DFT results

SevenNet-l3i5 (machine-learned potential) predicts that trigonal Pb4HgZnTe6 (space group P3m1) (remark: without LO-TO splitting) has an ω_max(Γ) of 148 cm^-1.
r²SCAN predicts that monoclinic MgZnGeSe2S2 (space group C2) has a volume per atom of 23.4 A^3/atom.
vdW-DF-C09 gives rhombohedral C (space group R-3m) (+3.6% strain applied along the [0001] axis) a volume per atom of 9.0 A^3/atom. Experiment gives unstrained C (Fd-3m) a volume of 5.67 Å³/atom (303 K, diffraction).
MACE-MPA-0 (machine-learned potential) gives hexagonal TiGaB (space group P-6m2) (biaxially strained by -1% in the (0001) plane) a minimum optical phonon frequency ω_min at the Γ point (imaginary modes negative) of 119.4 cm^-1.
OFR2 gives α-B (space group R-3m) (-1.2% biaxial strain in the (0001) plane) an E(ε) − E(0) of 3.974 meV/atom and a mean biaxial stress (tension positive) of -7.021 GPa.
PET-OMAD-S (machine-learned potential) gives orthorhombic K2Tl2Se3S (space group Fmm2) a formation energy of -0.63 eV/atom.
PET-MAD-S 1.6 (machine-learned potential) predicts that ScZrSi2Bi2 (space group P4mm) has a compression modulus of 80 GPa.
mBEEF predicts that cubic CdRh2Sn (space group Fm-3m) has a volume per atom of 16.2 A^3/atom.
r2SCAN+D3(BJ) gives trigonal Ir4SO3Cl4 (space group P3m1) a formation energy of -0.39 eV/atom.
GGA-PBEsol gives Ca3GeO5 (space group P-43m) a static dielectric constant of 12.4.
PET-MAD-S 1.6 (machine-learned potential) gives SrMgZn2Ge2 (space group P-3m1) (-2.4% biaxial strain in the (0001) plane, other dimensions held) (remark: without LO-TO splitting) an ω_max(Γ) of 249 cm^-1.
HSE gives triclinic In5GaN4As2 (space group P1) a volume per atom of 18.1 A^3/atom.
GGA-PBEsol gives tetragonal Ta2In (space group I4/mmm) a calculated energy band gap of 0.00 eV.
vdW-DF-cx gives PdAuIn2 (space group P4/mmm) (on the lattice of PdNiIn2) an electronic DOS in a window of about ±0.2 eV centered on the Fermi energy of 0.226 states/eV per atom and a mean carrier speed at the Fermi energy of 11.83 10⁵ m/s.
HSE gives trigonal In2B4As3Sb3 (space group P3m1) a formation energy of 0.22 eV/atom.
PET-OMAD-S (machine-learned potential) gives tetragonal MoRh6Ga (space group P4/mmm) an elastic stiffness coefficient c44 of 176.8 GPa, a Poisson's ratio (Voigt–Reuss–Hill average) of 0.274, an aggregate compressional wave velocity V_P of 6.003 km s⁻¹, a speed of sound (shear waves, polycrystal) of 3.348 km s⁻¹ and a Θ_D (elastic) of 464.4 K.
GGA-PBEsol predicts that chalcopyrite MgSnP2 has a Hill-averaged shear modulus G_H of 25.90 GPa, an E_VRH of 68.03 GPa, an elastic stiffness coefficient c11 of 83.43 GPa, an elastic stiffness coefficient c12 of 48.60 GPa, an elastic stiffness coefficient c13 of 50.64 GPa and an elastic stiffness coefficient c33 of 80.17 GPa.
HSE predicts that D022 NbAl3 (space group I4/mmm) (-0.8% biaxial strain in the (110) plane) (remark: without LO-TO splitting) has an ω_max(Γ) of 379 cm^-1.
rev-vdW-DF2 gives trigonal LiSi (space group P3m1) a volume per atom of 17.1 A^3/atom. Experiment gives LiSi (I41/a) a volume of 15.70 Å³/atom (293 K, diffraction).
HSE predicts that Al4N3P (space group Pm) (+3% biaxial strain in the (001) plane) has a calculated energy band gap of 1.51 eV.
vdW-DF3-opt1 predicts that tetragonal ZrGaAl2 (space group I4/mmm) has a minimum optical phonon frequency ω_min at the Γ point (imaginary modes negative) of 74.54 cm^-1.
PET-OMAD-S (machine-learned potential) predicts that trigonal AgRhS2 (space group P-3m1) has an elastic stiffness coefficient c44 of 2.71 GPa and a Poisson's ratio (Voigt–Reuss–Hill average) of 0.444.
r²SCAN predicts that monoclinic K2RbSc3Te6 (space group Cm) has a static dielectric constant of 14.1.
GGA-PBEsol gives tetragonal TiNbWAl (space group I4/mmm) an electronic DOS in a window of about ±0.4 eV centered on the Fermi energy of 0.602 states/eV per atom, a Hill-averaged shear modulus G_H of 72.32 GPa, an E_VRH of 190.3 GPa, a maximum zone-centre phonon frequency ω_max of the modelled cell of 340.9 cm^-1, an alloy formation enthalpy from the P4/mmm parent compounds Ti2WAl and Nb2WAl of -24.65 meV/atom and a Poisson's ratio (Voigt–Reuss–Hill average) of 0.316.